DFT results

Task: estimate the HSE06 hybrid DFT result for ZnTcO3 [R3c, #161].
Answer: calculated electronic band gap 2.74 eV

Q: What does r2SCAN with independent particles and HSE06's gap give for InS9 [R-3] (gap: HSE06, wavelength: 589, thickness: 500)?
A: The variation of the optical absorption onset with polarisation is 0.07 eV, the optical absorption coefficient α at 589 nm is 1.73 per μm, the theoretical maximum solar cell efficiency for a film 500 nm thick is 23.5 % and the ε∞ (IPA) is 6.71.

Q: What does r2SCAN+rVV10 give for BeSc2S4 [Fd-3m, #227]?
A: The net magnetic moment μ is 0.00 μ_B/atom.

Q: What does Boltzmann equation in r2SCAN give for CaAs2O6 [P-31m, #162] (temperature: 300)?
A: The directionally averaged lattice thermal conductivity κL at 300 K from the r2SCAN phonon BTE is 17.04 W m⁻¹ K⁻¹, the r2SCAN BTE phonon thermal conductivity κph in the direction of poorest heat conduction at 300 K is 7.78 W m⁻¹ K⁻¹, the κph anisotropy ratio (max/min, 300 K, r2SCAN-BTE) is 2.78, the average frequency-normalised phonon linewidth at 300 K (Boltzmann transport, r2SCAN) is 0.85 % and the proportion of κL due to wave-like phonon tunnelling at 300 K (Boltzmann equation, r2SCAN) is 1.92 %.

Task: estimate the r2SCAN meta-GGA result for the (211) surface of Li6Cd5SnSb4 [I-4].
Answer: surface energy σ 0.40 J m-2

Q: What does r2SCAN meta-GGA give for MgTiN2 [I41/amd, #141]?
A: The density is 4.30 g cm⁻³, the energy relative to the most stable decomposition products is 37 meV/atom and the cohesion energy is 5.52 eV atom⁻¹.

Task: estimate the HSE06 hybrid DFT result for GeS2 [I-42d, #122].
Answer: calculated minimum direct band gap 3.85 eV

Task: estimate the r2SCAN meta-GGA result for HgF2 [Fm-3m].
Answer: bulk modulus K 105 GPa
When it is measured, the bulk modulus is 94.4 GPa (powder, high-pressure X-ray diffraction).

Q: What does strained cells' levels (r2SCAN, without spin-orbit coupling) give for Y3InSe6 [Cmc21, #36]?
A: The valence-band deformation potential is 2.6 eV.

Q: What does r2SCAN meta-GGA give for Ni3Ge2 [Pnma, #62]?
A: The net magnetic moment μ is 0.00 μ_B/atom.

Task: estimate the r2SCAN+rVV10 result for Bi9Te [R3m].
Answer: density 9.59 g cm⁻³, energy relative to the most stable decomposition products 56 meV/atom, cohesion energy 2.53 eV atom⁻¹ and DOS at EF 0.52 per eV per atom

Task: estimate the r2SCAN+U result for Mo2O3 [R-3c, #167] (temperature: 300).
Answer: relative weight of four-phonon processes in the scattering of heat-conducting phonons at 300 K (r2SCAN+U Boltzmann transport) 2.1 % and phonon mean free path at 50% cumulative lattice thermal conductivity at 300 K (BTE, r2SCAN+U) 104.1 nm